We ran DFT (r2SCAN) on cubic hafnium(IV) oxide and found that its hole mass (harmonic mean over directions) is 0.710 m_e, its shear modulus (Hill average) is 125.5 GPa, its Young's modulus (Hill average) is 327.3 GPa, its elastic constant C11 is 610.6 GPa and its elastic constant C12 is 112.5 GPa. Measurements on HfO2 (P21/c) find a shear modulus of 109.2 GPa (powder, sonic resonance at room temperature). Measurements on HfO2 (monoclinic, P21/c) find a Young's modulus of 240 GPa (298 K).
When tetragonal Sn2ZrTiO6 (P4/mmm, tetragonal) is calculated with SCAN, the hole mass (harmonic mean over directions) is 0.372 m_e.
We ran DFT (r2SCAN) on tetragonal Ba2PbSn3O9 (P4/mmm, tetragonal) (ε_[100] = +2%, uniaxial) (remark: doubtful) and found that its hole mass (harmonic mean over directions) is 1.158 m_e.
When In4PAs3 (I-42m) is calculated with DFT (r2SCAN), the hole mass (harmonic mean over directions) is 0.060 m_e.
We ran PBE+D3(BJ) on orthorhombic ZnIn2Se4 (zinc indium selenide) (Ama2, orthorhombic) and found that its hole mass (harmonic mean over directions) is 0.263 m_e and its energy relative to the I-4 order is 13.53 meV/atom.
We ran DFT (PBEsol) on monoclinic SnMgGe2N4 (Cm, monoclinic) (ε_biax = -2.4% in the (001) plane) and found that its hole mass (harmonic mean over directions) is 0.744 m_e, its energy relative to the unstrained cell is 10.94 meV/atom and its mean in-plane stress, positive in tension is -5.514 GPa.
When monoclinic HfPtS4 (P2/m, monoclinic) (ε_biax = +0.75% in the (100) plane) is calculated with MS2, the hole mass (harmonic mean over directions) is 0.703 m_e.
We ran DFT (PBE) on cubic K4SnS4 (P-43m, cubic) (+1.5% biaxial strain in (001), no Poisson relaxation) (remark: doubtful) and found that its hole mass (harmonic mean over directions) is 6.223 m_e.